Calculated properties

Compound & Space group & System & Theory & Remark & Result & experiment \\
\hline
Ag5Pt & P-6m2 & - & TM & - & atomic volume 16.4 Å3/atom & - \\
CsIn2O4Rb & I-4 & - & r2SCAN & - & low-frequency dielectric constant 10.4 & - \\
BiI2O2Y & P4mm & biaxial ε_∥ = +3%, (001) plane & MACE-MPA-0+D3(BJ) (machine-learned potential) & - & strain-induced change in total energy 17.09 meV per atom; ⟨σ_∥⟩ (tension positive) 3.638 GPa & - \\
NbPt4 & I4/m & - & HSE06 & - & formation energy from the elements -0.64 eV/atom & - \\
CoPd7 & Fm-3m & - & PET-OMat-S (machine-learned potential) & without LO-TO splitting & highest-frequency Γ mode without LO–TO splitting 229 1/cm & - \\
Ti3WAl4 & C2 & - & r2SCAN & - & density of states N(E) averaged over approximately E_F ± 0.2 eV 0.758 states/eV per atom & - \\
MgLa2TiO6 & R-3 & - & MACE-MPA-0 (machine-learned potential) & - & atomic volume 12.4 Å3/atom & MgLa2TiO6 (P21/c): volume 12.10 Å³/atom (diffraction) \\
CaCd2Cs2Te4 & C2/m & - & evGW0@PBEsol & - & calculated smallest direct gap 2.565 eV & - \\
FeAuF6 & R-3 & +0.8% biaxial strain in the (10-10) plane & PBEsol & - & atomic volume 14.9 Å3/atom & - \\
Mn3MoNb3Ta3W2 & Imm2 & - & PBEsol & - & formation energy from the elements -0.10 eV/atom & - \\
Ag3AuSe2 & R32 & under uniaxial strain of -2% in the [11-20] direction & HSE06 & - & atomic volume 22.5 Å3/atom & unstrained Ag3AuSe2 (I4132): volume 20.62 Å³/atom (diffraction) \\
BrCdCl5IrRb & P1 & - & HISS & doubtful & hole effective mass (harmonic mean over directions) 2.587 m₀ & - \\
F3Mo & C2/m & - & r²SCAN+rVV10 & - & a-axis lattice constant 4.564 Å; unit-cell edge length b 7.903 Å; unit cell dimension c 5.312 Å; calculated density 5.540 g/cm^3; ⟨d_NN⟩ 2.035 Å; angle between the a and c axes of the conventional cell 106.8 deg & F3Mo (hexagonal, R-3c): density 4.64 g/cm³ (298 K) \\
In2La4O & I4/mmm & - & PBEsol & - & atomic volume 28.7 Å3/atom & - \\
BeO & F-43m & +1.5% biaxial strain in the (001) plane & PET-OMat-S (machine-learned potential) & - & strain-induced change in total energy 3.384 meV per atom; ⟨σ_∥⟩ (tension positive) 5.061 GPa & - \\
AlGa3S4 & C2 & - & r2SCAN & without LO-TO splitting & highest-frequency Γ mode without LO–TO splitting 435 1/cm & - \\
CrMo3Ru2 & R-3m & biaxially strained by +2.4% in the (11-20) plane, cell otherwise fixed & HSE06 & - & calculated band gap E_g 0.00 eV & - \\
As2NiSrTi & I-4m2 & - & r2SCAN & - & lowest optical-branch frequency at the BZ center (negative for an imaginary mode) 85.78 1/cm & - \\
Ca4Se3Sr2Te3 & C2/m & - & AM05 & doubtful: it includes the strain energy of another functional's geometry & E_mix (ref. SrCa2Te3 and SrCa2Se3, both Immm) 22.64 meV per atom & - \\
Ge5HfN8 & R-3m & - & r2SCAN & - & hole effective mass (harmonic mean over directions) 0.446 m₀ & - \\
Hf4Zr & I4/m & - & HISS & without LO-TO splitting & highest-frequency Γ mode without LO–TO splitting 160 1/cm & - \\
KNbTe2 & P-6m2 & - & r2SCAN & doubtful & CBM effective mass 0.50 m₀ & - \\
Rh2ZnSi2 & P4/mbm & - & r²SCAN+rVV10 & - & calculated band gap E_g 0.00 eV & - \\
Se3Y2 & R-3c & - & PBEsol & - & elastic modulus C13 50.10 GPa; elastic modulus C33 85.49 GPa; elastic modulus C44 25.71 GPa; ν (Hill average) 0.358; longitudinal sound speed in the polycrystalline material 4.299 km s⁻¹; polycrystalline transverse sound velocity 2.021 km s⁻¹ & - \\